When antimony trifluoride (SbF₃) (Ama2, no. 40) is calculated with DFT (r2SCAN), the volume is 16 Å³/atom. When it is measured, the volume is 16.76 Å³/atom (diffraction).
When Gd(NO₃)(OH)₂ (P2₁, no. 4) is calculated with vdW-DF3-opt2 (remark: in its own antiferromagnetic order), the net moment is 0.0 μB/atom.
When rhenium tetraboride (ReB₄) (P6₃/mmc, no. 194) is calculated with RPBE, the isotropic shear modulus is 217 GPa, the isotropic Young's modulus is 524 GPa, the isotropic Poisson's ratio is 0.209, the elastic constant C11 is 550 GPa, the elastic constant C12 is 119 GPa and the elastic constant C13 is 117 GPa.
We ran PBE+D3 on Tm2ZnS4 (Pnma) and found that its energy of formation is -1.8 eV/atom.